ZrSiC2 (space group P3m1)
functional: AM05
hole effective mass (harmonic mean over directions): 0.614 m₀

AuAgK4SbAs (space group Cm), (001) in-plane biaxial strain of +1.5%, no out-of-plane cell relaxation
functional: PBEsol
effective mass of electrons: 0.32 m₀

half-Heusler CoZrAs
functional: PBE
ΔHf: -0.85 eV atom⁻¹

TiGeO4 (space group F-43m)
functional: PBE
min. optical phonon freq. at Γ (imag. as negative): -59.65 cm⁻¹
relative permittivity εr (electronic contribution, averaged over directions): 2.655

Gd2CuO4 (space group I4/mmm), +3% biaxial strain in the (001) plane
functional: r²SCAN
remark: doubtful
density of states within about 0.2 eV of the Fermi energy: 0.112 states/eV per atom
electron spin polarization in an energy window around EF: -11.10 %

SnGe4SeTe4 (space group Cm), biaxially strained by +2% in the (010) plane
functional: r²SCAN
calculated band gap: 0.46 eV

BiSbS3 (space group C2)
functional: PBE
V/N: 28.9 Å^3/atom

NbYBa2O6 (space group Fm-3m), biaxially strained by +1.5% in the (001) plane
functional: r²SCAN
mass density: 5.928 g/cc
mean NN distance: 2.225 angstrom
minimum first-shell distance around Ba: 3.005 angstrom
longest Ba–X distance (X = first-shell neighbor): 3.038 angstrom
lattice strain perpendicular to the (001) planes: -0.733 %
lab value: unstrained NbYBa2O6 (Fm-3m): density 6.11 g/cm³

2H-NiAgO2 (space group P6_3/mmc)
functional: LDA+U
density of states within about 0.2 eV of the Fermi energy: 0.351 states/eV per atom
electron spin polarization in an energy window around EF: 99.98 %
largest atomic spin magnetic moment: 1.156 μ_B
lab value: NiAgO2 (2H delafossite, charge-ordered tripled cell, P6322): ordered moment 1.552 μB (for Ni, 4 K, neutron powder diffraction)

ZrGeSi2O8 (space group C2/m)
functional: rigid-ion Morse (force field)
V/N: 9.6 Å^3/atom

Al2MgH8 (space group P-3m1)
functional: PBEsol
remark: doubtful: it includes the strain energy of another functional's geometry
ΔHf: -0.04 eV atom⁻¹
lab value: formation enthalpy -80.33 kJ/mol (powder, Calvet microcalorimetry)

MnFe2 (space group Fmmm), -0.8% biaxial strain in the (010) plane
functional: PBE
longest Fe–X distance (X = first-shell neighbor): 2.442 angstrom
lattice strain perpendicular to the (010) planes: 0.656 %